Th (Im-3m): theory against experiment

Density
- calculated, DFT-r2SCAN: 11.87 g/cm³
- measured: 11.1 g/cm³ (β, bcc, phase stable at 1360-1750 C, X-ray density)

Lattice constant a
- calculated, DFT-r2SCAN: 4.013 Å
- measured: 4.11 Å (β, bcc, above 1360 C)

Volume
- calculated, DFT (LDA): 30.11 Å³/atom
- calculated, DFT-PBEsol: 30.61 Å³/atom
- calculated, DFT-r2SCAN: 32.46 Å³/atom
- calculated, SevenNet-l3i5 (machine-learned potential): 32.29 Å³/atom
- measured: 34.71 Å³/atom (diffraction)